Simulation summary

DFT (r2SCAN) run on Ga3BNSb3 [#8] finished: calculated energy gap = 0.0 eV
r²SCAN+D3(BJ) run on In2Te2BrI [Cm] finished: hole effective mass (harmonic mean over directions) = 0.483 mₑ
SCAN+rVV10 run on PbSe2O6 [P21/c] finished: calculated energy gap = 1.9 eV
DFT (LDA) run on antiperovskite Ba3SnO finished: volume per atom = 30 Å³ per atom; vs measured: volume = 32.34 Å³/atom (diffraction)